Simulation summary

A freestanding sheet of Sb₂SeTe₂ (uniaxial ε = +1% along the shortest lattice translation) was studied in DFT (PBEsol), where its strain-induced change in total energy equals 0.541 meV per atom and its uniaxial membrane stress (negative in compression) equals 0.590 N/m.

Within DFT (LDA), Be₂SnSiN₄ (Ama2) is found to have a density ρ of 4.866 g/cc, a mean distance to the closest neighbouring atom of 1.769 Å, an a of 5.941 Å, a lattice parameter b of 5.982 Å and a lattice constant c of 8.483 Å.

Within DFT (PBEsol), Th₂ZnN₃ (Immm) is found to have an electronic density of states near the Fermi level (within about 0.4 eV) of 0.220 states/eV per atom.

Within PET-OMat-S (machine-learned potential), LaB₂C₂ (P4/mbm) (ε_biax = -1% in the (001) plane) is found to have a cell volume per atom of 11.4 Å3/atom. When unstrained LaB2C2 (P4/mbm) is measured, the volume is 11.55 Å³/atom (diffraction).

PbSnAs₂ (R3m) (at 4 GPa) was studied in PBE+D3(BJ), where its cell volume per atom equals 29.7 Å3/atom.

Within DFT (PBEsol), Nb₆BiSb (Pm3̄) (ε_biax = -1% in the (001) plane) is found to have a cell volume per atom of 18.0 Å3/atom.

W2SSe3 (P3m1) (+1% uniaxial strain along [1-100]) was studied in HSE06@PBE, where its theoretical bandgap energy equals 1.21 eV.

Rb₂Ca₂Cl₅Br (Cmmm) was studied in DFT (PBEsol), where its density ρ equals 2.713 g/cc, its mean distance to the closest neighbouring atom equals 2.861 Å, its a equals 10.64 Å, its lattice parameter b equals 11.00 Å, its lattice constant c equals 5.315 Å and its average distance from the Rb site to its 12 nearest neighbors equals 3.805 Å.

Mn₂OSe (P4̄m2) was studied in mBJ, where its max. atomic spin moment ms equals 4.089 μ_B.

B6N5P (Cm) (-1.2% biaxial strain in the (001) plane) was studied in GFN1-xTB (tight binding), where its cell volume per atom equals 6.8 Å3/atom.

Within vdW-DF-cx, CsNaBeF4 (P63) is found to have a theoretical Eg (direct) of 6.549 eV.

K₂ClBr (R3̄m) (+2.25% biaxial strain in (0001), no Poisson relaxation) was studied in PET-OMat-S (machine-learned potential), where its strain-induced change in total energy equals 3.543 meV per atom and its average in-plane normal stress (+ tensile, − compressive) equals 0.674 GPa.

Within DFT (r2SCAN), Nb₂CN (Fd3̄m) is found to have a cell volume per atom of 11.1 Å3/atom.

Within PBE+D3(BJ), W₃MoS₇Se (P3m1) (under uniaxial strain of -1.5% in the [11̄00] direction, other dimensions fixed) (remark: doubtful) is found to have a CBM effective mass of 0.56 m₀.

Within GW (G0W0 from PBEsol), ScAlN2 (P3m1) (-1.2% uniaxial strain along [11-20]) is found to have a theoretical Eg (direct) of 4.588 eV.

Within EAM (force field), 4H-Cu (P63/mmc) (+1% uniaxial strain along [11-20]) is found to have a strain-induced change in total energy of 0.432 meV per atom and a uniaxial stress σ (positive in tension) of 1.152 GPa.

Within DFT (PBE), ScBiAl₂O₆ (R3) (-0.8% [0001] uniaxial strain) is found to have a directional harmonic mean hole mass ⟨1/mh*⟩⁻¹ of 1.678 m₀, a strain-induced change in total energy of 0.539 meV per atom and a uniaxial stress σ (positive in tension) of -1.678 GPa.

Sn₃S₂Se (P2/m) was studied in PET-OMat-S (machine-learned potential), where its cell volume per atom equals 25.9 Å3/atom.

Within DFT (PBEsol), Zr2TaNb2N5 (R3m) (-2.25% biaxial strain in the (0001) plane, other dimensions held) is found to have an electronic density of states near the Fermi level (within about 0.2 eV) of 0.396 states/eV per atom, a strain-induced change in total energy of 25.78 meV per atom and an average in-plane normal stress (+ tensile, − compressive) of -17.05 GPa.

Within r2SCAN0, HfZr₂TiO₈ (P4̄2m) (at 7.5 GPa) is found to have a theoretical Eg (direct) of 6.293 eV.

Within rigid-ion Morse (force field), BCT-zinc oxide is found to have a min. optical phonon freq. at Γ (imag. as negative) of 58.29 cm^-1.

cubic ZrO2 (Fm-3m) was studied in DFT (r2SCAN), where its theoretical bandgap energy equals 3.87 eV. In the lab, it shows a band gap of 5.8 eV (cubic fluorite, indirect).

Within SCAN, BiSbSe₃ (Pmc2₁) (remark: doubtful) is found to have a directional harmonic mean hole mass ⟨1/mh*⟩⁻¹ of 0.383 m₀.

Within DFT (r2SCAN), Li₃FeO₃ (Pnma) is found to have a net spin moment of 0.00 μ_B/atom.